Calculated properties

Formula, Space group, Case, Functional, Result, experimental value
NaAcO2, "R-3m, rhombohedral", -, r²SCAN, static permittivity 22.0, -
SrMoO4, "I41/amd, tetragonal", temperature: 300, "Boltzmann equation in PET-MAD, on a structure that the potential relaxed and DFT didn't", "mean lattice thermal conductivity at 300 K by the Boltzmann equation in a learned potential 2.51 W/(m K); lattice thermal conductivity in its best direction at 300 K by the Boltzmann equation in a learned potential 3.47 W/(m K); lattice thermal conductivity in its worst direction at 300 K by the Boltzmann equation in a learned potential 2.03 W/(m K); ratio of the best direction's lattice thermal conductivity to the worst's at 300 K by the Boltzmann equation in a learned potential 1.71; mean lattice thermal conductivity with one isotope of each element at 300 K by the Boltzmann equation in a learned potential 2.53 W/(m K); mean width of the phonons, as a share of their frequency, at 300 K by the Boltzmann equation in a learned potential 5.1 %", "SrMoO4 (I41/a): thermal conductivity = 4.2 W/(m K) (in the basal plane, 300 K)"
SnTa2O6, "P-31m, trigonal", -, HSE, volume 14.2 Å³/atom, SnTa2O6 (Cc): volume = 12.85 Å³/atom (diffraction)
RbK2F7, "C2/m, monoclinic", -, r2SCAN+rVV10, energy of formation -1.86 eV/atom, -